First-principles data

Calculations on Sr2TeI2 (space group #166) with HSE06+D3 yield a theoretical minimum vertical band gap of 4.168 eV, an arithmetic mean of the Voigt and Reuss shear moduli of 7.16 GPa, a VRH Young's modulus of 18.12 GPa, an elastic stiffness coefficient c11 of 34.44 GPa, an elastic stiffness coefficient c12 of 8.97 GPa and an elastic stiffness coefficient c13 of 6.47 GPa.
Calculations on TaAs (tantalum monoarsenide) (space group #62) with DFT (r2SCAN) yield a reflectivity at 589 nm of 46.73 %, a RI at 589 nm of 3.624, a RI at 193 nm of 2.298 and an extinction coefficient κ (λ = 193 nm) of 2.521.
With DFT (r2SCAN), we obtain for cubic lanthanum aluminum oxide a ρ of 6.556 g/cm^3, a mean nearest-neighbour (NN) spacing of 2.049 Å, a lattice constant a of 3.784 Å and a mean distance between the aluminum site and the 6 closest atoms of 1.892 Å. Experiment gives it a = 3.778 Å (perovskite). Experiment gives LaAlO3 (perovskite, R-3c) a density of 6.532 g/cm³ (from unit-cell volume).
With DFT (PBEsol), we obtain for SnSi8C (space group R3m) (-2.4% uniaxial strain along [11-20], other dimensions held) a density of states within about 0.2 eV of the Fermi energy of 0.130 states/eV per atom, an E_strain of 5.263 meV/atom and a uniaxial stress (tension positive) of -3.631 GPa.
With PET-OMAD-S (machine-learned potential), we obtain for Mo4WNb2 (space group #42) (uniaxially strained by +2.4% along [010]) a V/N of 16 Å³/atom.
Calculations on Sr2FeNbO6 (space group I4/m) with AM05+U (remark: not the ground state) yield a largest atomic spin magnetic moment of 4.369 Bohr magnetons.
With hybrid DFT (HSE06), we obtain for Zn2Cd2TeS3 (space group #8) a mean distance between the cadmium site and the 4 closest atoms of 2.580 Å.
With SCAN, we obtain for HgMgSeTe (space group Pmn21) an effective mass of electrons of 0.10 m_e.
With MACE-MPA-0 (machine-learned potential), we obtain for A15 IrV3 ((110) biaxial strain, ε = -2.4%) an E_strain of 19.90 meV/atom and a half-trace of the in-plane stress tensor (compression negative) of -10.35 GPa.
With DFT (PBEsol), we obtain for PtPd2W (space group #139) ((001) biaxial strain, ε = +4.5%) a density of states within about 0.2 eV of the Fermi energy of 0.779 states/eV per atom, a mean carrier speed at the Fermi energy of 3.672 10⁵ m/s, an E_strain of 61.00 meV/atom and a half-trace of the in-plane stress tensor (compression negative) of 12.93 GPa.
With DFT (r2SCAN), we obtain for ZrRe3S4Te4 (space group #160) a V/N of 23 Å³/atom.
With HSE03, we obtain for Al4NiCo2Ru (space group #123) ((100) biaxial strain, ε = +2.4%) a theoretical band gap of 0.0 eV.
With hybrid DFT (HSE06), we obtain for Ga3Al2P4As (space group R3m) (+1% biaxial strain in the (0001) plane) a V/N of 21 Å³/atom.
Calculations on CSe2 (carbon diselenide) (space group #136) with rVV10 (remark: without LO-TO splitting) yield a maximum zone-center phonon frequency (no LO-TO splitting) of 1228 cm⁻¹.
With hybrid DFT (HSE06), we obtain for Cu2GeS3 (copper germanium sulphide) (space group #44) ((100) biaxial strain, ε = +3%) (remark: doubtful) a theoretical band gap of 0.8 eV. In the lab, unstrained Cu2GeS3 (Cc) shows a band gap of 1.65 eV (powder, 295 K, quantum-efficiency edge).
With rev-vdW-DF2, we obtain for ZnAl2Se4 (zinc aluminum selenide) (space group #166) (+3% biaxial strain parallel to (0001), zero out-of-plane strain) a theoretical band gap of 0.6 eV. Experimentally, unstrained ZnAl2Se4 (I-4) has a band gap of 3.52 eV (13 K, optical energy gap).
Calculations on NbAgCu4 (space group F-43m) with BLYP yield a V/N of 15 Å³/atom.
Calculations on Ba2Pb4TiO8 (space group I4/mmm) with DFT (PBEsol) yield a formation energy of -1.9 eV atom⁻¹.
Calculations on Pt5Fe (space group #65) with mBEEF (remark: doubtful: it includes the strain energy of another functional's geometry) yield a formation energy of -0.2 eV atom⁻¹.
With MS-B86bl, we obtain for Al3InSb3As (space group #156) a V/N of 30 Å³/atom.
With vdW-DF-cx, we obtain for alpha-iron sesquioxide (at 2.5 GPa) (remark: doubtful: the result may owe much to the strain of another method's geometry) a density of states within about 0.2 eV of the Fermi energy of 0.848 states/eV per atom, a near-EF spin polarization of -99.07 % and a largest atomic spin magnetic moment of 0.950 Bohr magnetons. In the lab, Fe2O3 (α, corundum, R-3c) at ambient pressure shows an ordered moment of 5 μB (for Fe, approximate, neutron diffraction).
With rMS-RPBEl, we obtain for NiSbSn (space group #166) a density of states within about 0.2 eV of the Fermi energy of 0.510 states/eV per atom.
Calculations on Al2B2N3As (space group #160) (same cell size and shape as Ga2B2N3As) with DFT (r2SCAN) yield a density of states within about 0.2 eV of the Fermi energy of 0.056 states/eV per atom.
With DFT (r2SCAN), we obtain for Pd5Ru (space group #12) a V/N of 15 Å³/atom.